When the (010) surface of CrVP2 (space group Imm2) (7.9 Å film) is calculated with LDA (remark: doubtful), the surface energy is 3.14 J/m2.
When the (010) face of NbZr2N3 (space group Immm) (4.5 Å film) is calculated with PBE, the mean distance to the nearest neighbour is 2.223 Å, the distance between the film's outermost nuclei is 2.682 Å and the shortest distance between two atoms is 2.222 Å.
When the (11-20) surface of LaCo2Ge (space group R-3m) (4.0 Å film) is calculated with PBE (remark: doubtful: it includes the strain energy of another functional's geometry), the surface energy is 1.35 J/m2.
When the (010) face of Al3P2As (space group Imm2) (11.7 Å film) is calculated with TPSS, the ionization energy is 5.56 eV.
We ran PBE on Ga4Al4SrBa (space group C2/m) (remark: doubtful) and found that its energy of mixing from BaSrGa8 and BaSrAl8 in the C2/m structure is -25.77 meV/atom.
When AlSc2N3 (space group I4/mmm) is calculated with HSE06, the calculated band gap is 1.28 eV.
When a neutral Te vacancy defect (site 2 of 2) in InTe (space group R3m) (under +1.2% of biaxial strain in the (0001) plane, 28-atom cell, In-rich) is calculated with MACE-MPA-0+D3(BJ) (machine-learned potential), the defect formation energy is 1.39 eV.
When Te on the S site (next to 3 Mo) in MoWS2Se2 (space group P3m1) (1 in 8) is calculated with HSE06@PBE, the calculated widest gap near the Fermi level is 1.216 eV and the calculated gap between filled and empty levels is 1.216 eV. In the lab, MoWS2Se2 (alloy, P63/mmc) shows an optical gap of 1.74 eV (nanostructure, UV-Vis absorbance).
When HfZrPbCaO6 (space group R3m) is calculated with PBEsol (remark: doubtful: it includes the strain energy of another functional's geometry), the energy of formation is -2.97 eV/atom.
When the (100) surface of IrNiGe2 (space group Pmn21) (3.6 Å film) is calculated with PBE, the surface energy is 1.12 J/m2.
When the (10-10) face of NiCo2Si6 (space group P-3m1) (9.8 Å film) is calculated with PBE, the density of states within about 0.2 eV of the Fermi level is 0.440 states/eV per atom.
When the (110) face of rock-salt LiCl (14.3 Å film) is calculated with PBE, the calculated smallest direct gap is 5.169 eV. In the lab, bulk LiCl (NaCl structure, Fm-3m) shows a band gap of 9.5 eV (approximate value).
When AlIn5N6 (space group P3m1) is calculated with r2SCAN, the lattice constant a is 3.473 Å and the lattice constant c is 16.95 Å.
When a 2D sheet of 1T-PtSSe (3 layers) is calculated with PBE+D3(BJ), the cleavage energy is 0.76 J/m2.
When the (0001) face of beta-Si3N4 (4.4 Å film) is calculated with HSE06@PBE, the electron affinity is 4.15 eV. Experimentally, Si3N4 (amorphous) has an electron affinity of 2 eV.
We ran PBE on the (110) face of cubic CuSe2 (4.4 Å film) and found that its ionization energy is 5.45 eV.
When O on the N site (next to 3 Sc and 3 Y) in Sc2YN3 (space group P-3m1) (1 in 12) is calculated with PBEsol, the substitution energy is -3.26 eV.
We ran PBEsol on the (100) face of NiPtCo (space group P4/nmm) (5.3 Å film) and found that its surface energy is 2.12 J/m2.
When MoZrTe4 (space group P21/m) is calculated with rVV10, the lattice constant a is 6.623 Å, the lattice constant b is 3.746 Å, the lattice constant c is 14.09 Å and the β of the conventional cell is 99.09 °.
When Ca on the Y site in YH3O3 (space group P63) (1 in 4) is calculated with PBEsol, the lattice constant a is 6.209 Å, the lattice constant c is 3.504 Å, the mean distance from the doped site to its 12 nearest neighbours is 2.496 Å and the change in volume per atom is 0.649 %.
We ran PET-OMat-S (machine-learned potential) on the (11-20) surface of WC-type NbN (space group P-6m2) (8.9 Å film) and found that its surface energy is 2.73 J/m2.
When Ge substituting for Al in GaAlPAs (space group R3m) (1 in 7) is calculated with rSCAN, the calculated widest gap near the Fermi level is 1.621 eV and the calculated gap between filled and empty levels is 0.000 eV.
We ran PBE on the (001) surface of galena (PbS) (space group Fm-3m) (12.1 Å film) and found that its electron affinity is 3.14 eV. In experiments on PbS (Fm-3m), the electron affinity is 4.6 eV (300 K).
We ran AM05 on Nb substituting for Mo in a sheet of WMoO4 (1 in 6) and found that its work function is 6.57 eV.